AlAg2F5 in I4mm by DD-r2SCANH → computed energy band gap 5.30 eV
SrPb2Te3 in P-3m1, (11-20) surface, 11.5 Å film by HISS → EA 3.37 eV
InAgSe2 in R-3m, Si-for-Ag substitution (SiAg), 1 of 7 replaced by N12 → density of states N(E) averaged over approximately EF ± 0.4 eV 0.176 states/eV per atom
Zn2CdO3 in I-4m2, (100)-oriented surface, 8.3 Å thick by PET-OMat-S+D3(BJ) (machine-learned potential) → surface energy γ 1.10 J/m²
Zn6NbZr in P4/mmm, Mg-for-Zn substitution (MgZn) (next to 4 Nb and 8 Zn), 1 of 24 replaced by GGA-PBEsol → density of states N(E) averaged over approximately EF ± 0.4 eV 0.529 states/eV per atom
Au3InBiSb in Amm2 by GAM (remark: doubtful: it includes the strain energy of another functional's geometry) → formation energy 0.09 eV atom⁻¹
PdW15 in R-3m, close pair by HSE → density of states N(E) averaged over approximately EF ± 0.4 eV 0.385 states/eV per atom
Sb2Se3 in P21/c by vdW-DF-C09 → computed energy band gap 0.65 eV; vs experiment: Sb2Se3 (phase not stated): band gap 1.2 eV (direct, approximate)
MgPtSn in P-62m, (10-10) surface, 4.3 Å film by r2SCAN+D3(BJ) (remark: doubtful) → density of states N(E) averaged over approximately EF ± 0.2 eV 0.331 states/eV per atom
Al4AsSb3 in I-42m, neutral As-on-Al antisite (site 2 of 2), 32-atom cell, from the pure elements by r²SCAN → energy of formation 1.86 eV
Ge2Sb4S3Te5 in Cm, Al substituting for Ge (site 2 of 2), 1 in 6 by r2SCAN+rVV10 (remark: doubtful: the moment doesn't fit the electron count, so bands are partly filled on this k-mesh) → computed occupied-unoccupied gap 0.000 eV
LaTiO3 in R-3c, neutral O vacancy, 30-atom cell by PBEsol+DMFT → largest paramagnetic-state d-shell local moment at long times 0.396 μ_B, maximum equal-time d-shell moment 1.371 μ_B
VHf3Te8 in R-3m, two-dimensional structure, number of layers: 2 by HSE06+D3(BJ) (remark: doubtful) → magnetization M 0.12 μ_B/atom
thortveitite-type Co2As2O7 by PET-OMat-S (machine-learned potential) → V/N 12.3 Å³/atom; vs experiment: Co2As2O7 (P-1): volume 11.81 Å³/atom (295 K, diffraction)
ordered Cd0.75Zn0.25Te in Pmc21, neutral vacant Te site (VTe) (site 1 of 4), pure-element reservoirs, 32-atom supercell by PET-OMAD-S (machine-learned potential) → energy of formation 2.47 eV
Al2AgV in P4/mmm, neutral Ag on the vanadium site (Ag_V), 32 atoms/cell by GGA-PBEsol → density of states N(E) averaged over approximately EF ± 0.4 eV 0.463 states/eV per atom
Ba2CaB2S6 in C2/m by M08-SO → computed energy band gap 5.03 eV
ReMo2TaSe8 in Pmm2, neutral vacant Mo site (VMo) (site 1 of 2), 24 atoms/cell by HSE (remark: doubtful) → total magnetization of the cell 0.089 μ_B
HfNb2TaO8 in Pmmm by r²SCAN → V/N 12.0 Å³/atom
Al4Ni3Ti in I4/mmm, (100)-oriented surface, 7.7 Å thick by HSE (remark: doubtful: it includes the strain energy of another functional's geometry) → surface energy γ 1.79 J/m²
PtLi2H6 in Fm-3m, Fe-for-Pt substitution (FePt), 1 of 8 replaced by r2SCAN+SOC (remark: doubtful) → computed largest eigenvalue gap in the neighborhood of the Fermi level 1.135 eV
ZnAgZr4 in P4/mmm, neutral vacant Zr site (VZr) (13-fold site), pure-element reservoirs, 24-atom supercell by HSE (remark: doubtful: it includes the strain energy of another functional's geometry) → energy of formation 2.85 eV
In4AlNAs3Sb in Cm by PET-OMAD-S (machine-learned potential) → shear modulus (VRH average) 25.03 GPa, VRH Young's modulus 65.84 GPa, highest Gamma-point phonon wavenumber of the calculated cell 461.6 cm^-1, Poisson's ratio νH in the Hill approximation 0.316, empirically predicted hardness HV 3.779 GPa, longitudinal sound velocity vl (polycrystalline) 4.035 km/s
Tl3FrI4 in Cmmm, neutral Tl on the I site (TlI) (next to 1 Fr and 5 Tl), 32 atoms/cell by r²SCAN (remark: doubtful) → max. atomic spin moment ms 0.541 μ_B
hexagonal ZrO in P-62m, Re-for-Zr substitution (ReZr) (3-fold site), 1 of 18 replaced by vdW-DF-cx → density of states N(E) averaged over approximately EF ± 0.4 eV 0.255 states/eV per atom
RbK2TiCl6 in R-3 by GGA-PBEsol → compression modulus 17 GPa
Cd7Se3Te4 in R3m, As-for-Te substitution (AsTe) (site 1 of 4), 1 of 12 replaced by r²SCAN (remark: doubtful) → computed largest eigenvalue gap in the neighborhood of the Fermi level 0.349 eV
FeCu4S4 in I-42m by GGA-PBEsol → density of states N(E) averaged over approximately EF ± 0.4 eV 0.399 states/eV per atom, spin polarisation near the Fermi level 42.57 %, max. atomic spin moment ms 2.883 μ_B
ZrHf3CN2 in R3m, (11-20)-oriented surface, 6.4 Å thick by HSE (remark: doubtful: it includes the strain energy of another functional's geometry) → surface energy γ 2.62 J/m²
Hf8Ti4OsRu3 in I4/mmm by GGA-PBEsol (remark: doubtful: the cell and its end members may not have kept one structure) → energy relative to the composition-weighted average of Hf2TiRu and Hf2TiOs in their P4/mmm forms -0.632 meV atom⁻¹
ZrRb2Cl2I4 in C2/m by r2SCAN+rVV10 → formation energy -1.88 eV atom⁻¹
PdTa2 in P4/nmm, neutral vacant Ta site (VTa) (next to 1 Pd and 13 Ta), 24-atom host supercell, Ta-rich regime by GGA-PBEsol → energy of formation 3.46 eV